- Au1 Pt1 (P4/mmm), superlattice with a 1 + 1 repeat: EAM (force field) cell volume per atom 17 Å3/atom
- In4P2SbAs (Pmm2), 1 + 1 superlattice: PET-MAD-S 1.6 (machine-learned potential) cell volume per atom 28 Å3/atom
- As1 Cd4 Cl2 P1 (Pm), superlattice with a 1 + 1 repeat: PBE cell volume per atom 31 Å3/atom
- Ge1 Hf1 O8 Si1 Sn1 (P2), superlattice with a 2 + 2 repeat: PBEsol (remark: doubtful) orientationally averaged effective hole mass (harmonic average) 2.829 m₀
- Hg1 S1 Se1 Zn1 (R3m): PBEsol a 4.072 angstrom, length of lattice vector c 19.95 angstrom, ρ 6.555 g/cm³, mean NN distance 2.405 angstrom, average nearest-neighbor distance around S (CN = 4) 2.478 angstrom
- Br1 Cl1 Cs1 I1 Sn1 (P4/mmm), superlattice with a 2 + 2 repeat: r²SCAN cell volume per atom 41 Å3/atom
- PbBrCl (Cmmm), 1 + 1 superlattice: PBE orientationally averaged effective hole mass (harmonic average) 1.130 m₀
- C1 Hf1 N1 Zr1 (P4/mmm): PBEsol average DOS within approximately ±0.4 eV of the Fermi level 0.238 states/eV per atom, Hill-averaged shear modulus GH 196.1 GPa, E_VRH 470.6 GPa, elastic constant C11 514.8 GPa, elastic constant C12 163.7 GPa, elastic constant C13 107.7 GPa
- S3 Se1 W2 (P3m1): PBE+D3(BJ) ρ 8.353 g/cm³, mean NN distance 2.430 angstrom, a 3.184 angstrom, length of lattice vector c 12.29 angstrom, average nearest-neighbor distance around W (CN = 6) 2.440 angstrom
- SrGaSi (Pmna), 2 + 2 superlattice: PET-OMat-S (machine-learned potential) cell volume per atom 24 Å3/atom
- Ni1 Pt2 Si4 Ti1 (Pm): PBEsol (remark: doubtful: the average over energy may be far from the value at the Fermi level itself, and can even change the other way) average DOS within approximately ±0.4 eV of the Fermi level 0.541 states/eV per atom
- CoO2, sheet, two layers, parallel, O over Co: PBE+D3(BJ) magnetic moment 0.3 μB per atom
- As1 Mg2 Na2 Sb1 (Pccm), superlattice with a 2 + 2 repeat: PBEsol cell volume per atom 25 Å3/atom
- N4 O2 Si2 Ti1 Zr1 (P1), superlattice with a 2 + 2 repeat: WC cell volume per atom 15 Å3/atom
- In1 N3 Sc2 (Immm): PBE (remark: doubtful) orientationally averaged effective hole mass (harmonic average) 0.588 m₀
- Ba1 Hf1 O6 Sn1 Sr1 (P4/mmm), superlattice with a 2 + 2 repeat: LDA cell volume per atom 14 Å3/atom
- Ga1 Ir1 Re6 (P4/nmm), superlattice with a 2 + 2 repeat: PET-OMat-S (machine-learned potential) bulk modulus 270 GPa
- Cd2Hg2SeSTe2 (Pmm2), 2 + 2 superlattice: PBEsol ρ 6.754 g/cm³, mean NN distance 2.656 angstrom, a 4.428 angstrom, lattice constant b 17.73 angstrom, length of lattice vector c 6.216 angstrom, average nearest-neighbor distance around S (CN = 4) 2.582 angstrom
- Sb2 Se2 Te1, 2D slab, 2L, parallel orientation, Se eclipsing Se: PBE+D3(BJ) electron affinity 4.6 eV
- Ni1 V2 (Fm-3m): MACE-MPA-0 (machine-learned potential) E_f 0.4 eV atom⁻¹
- Ge1 Hf1 Si1 Ti1 (Pm): r²SCAN cell volume per atom 16 Å3/atom
- CsO (Immm): MACE-MPA-0+D3(BJ) (machine-learned potential) E_f -1.2 eV atom⁻¹ [measured: formation enthalpy -497.87 kJ/mol for Cs2O2, or -1.29 eV/atom (298.15 K)]
- indium monoselenide, 2D slab: PBE+D3(BJ) E_f -0.4 eV atom⁻¹
- NaLiTe (P4/nmm): PBEsol ρ 3.553 g/cm³, mean NN distance 2.903 angstrom, a 4.490 angstrom, length of lattice vector c 7.305 angstrom, average nearest-neighbor distance around Na (CN = 9) 3.309 angstrom
- vanadium (Im-3m): PBEsol average DOS within approximately ±0.4 eV of the Fermi level 1.570 states/eV per atom, Drude ħω_p (rms average over x, y and z) 8.436 eV, bulk resistivity × MFP, directional mean 3.366 10⁻¹⁶ Ω m² [measured: plasma energy 4.9 eV (295 K, Drude fit)]
- Ga4AsPSb2 (P-4m2), 1 + 1 superlattice: PET-OMat-S+D3(BJ) (machine-learned potential) elastic constant C44 44.00 GPa, ν_VRH 0.254, empirically predicted hardness HV 5.298 GPa, longitudinal sound speed in the polycrystalline material 4.521 km/s, S-wave velocity of the polycrystalline material 2.596 km/s, Debye temperature from elastic constants 293.4 K
- Sn2S2TeSe (P3m1), 1 + 1 superlattice: LDA (remark: doubtful: it includes the strain energy of another functional's geometry) E_f -0.3 eV atom⁻¹
- Ge2 S1 Se1 (Pmc2_1): HSE06 computed band gap 1.5 eV [measured: Ge2 S1 Se1 (alloy, Pnma): band gap 1.28 eV (optical absorption)]
- Bi1 Sb1 Te3, 2D slab, 180°-twisted bilayer, Te-on-Te stacking: HSE06 (remark: doubtful) valence band maximum below the vacuum level 5.1 eV
- Hf1 N2 Sc1 (P4/mmm), superlattice with a 1 + 1 repeat: PBEsol average DOS within approximately ±0.4 eV of the Fermi level 0.205 states/eV per atom
- Mo1 S4 W1 (P-6m2): PBE+D3(BJ) computed band gap 0.8 eV [measured: Mo1 S4 W1 (alloy, P63/mmc): band gap 1.4 eV (photoluminescence at ambient conditions)]
- Cd1 Se1 Si1 Te2, 2D slab, 180°-twisted bilayer, Te-on-Te stacking: PBE computed band gap 0.0 eV